Ra5Ta4O15 (space group P-3m1) / DD-RSH-CAM with spin-orbit coupling / computed energy gap: 5.54 eV
B3 aluminum antimonide / G0W0 with spin-orbit coupling / computed energy gap: 1.79 eV [expt.: band gap 1.6 eV (300 K)]
K2Zn3GeP4 (space group C222) / r²SCAN+rVV10 / computed energy gap: 0.41 eV
Tm3CrO6 (space group R-3) / HSE06 (remark: 4f levels left out) / computed energy gap: 4.89 eV
SrSbBr (space group C2/m) / HSE06 / computed energy gap: 0.00 eV
La3CSb (space group Cmcm) / r2SCAN / computed energy gap: 0.00 eV
InGa2Te3 (space group C2/m) / DD-r²SCANH with spin-orbit coupling / computed energy gap: 1.70 eV
Mg2PbN (space group P-3m1) / r2SCAN / computed energy gap: 0.00 eV
praseodymium oxysulfide (space group P-3m1) / HSE06 (remark: 4f levels left out) / computed energy gap: 3.93 eV
tetragonal silver thiogallate / HSE06 / computed energy gap: 2.23 eV [expt.: band gap 2.73 eV]
AgCuHgSiS4 (space group Pc) / r²SCAN+rVV10 / computed energy gap: 0.77 eV
chalcopyrite MgSiP2 (space group I-42d) / HSE06 / computed energy gap: 1.99 eV [expt.: band gap 2.34 eV (chalcopyrite, UV-vis-NIR transmittance)]
Ti2Mo2C3 (space group C2/m) / PBEsol / computed energy gap: 0.00 eV
orthorhombic tantalum(V) nitride / HSE06+D3 / computed energy gap: 2.26 eV
CaBe2N2 (space group I4/mcm) / r²SCAN+rVV10 / computed energy gap: 2.92 eV
BiNiIO6 (space group P-31c) / r2SCAN / computed energy gap: 1.81 eV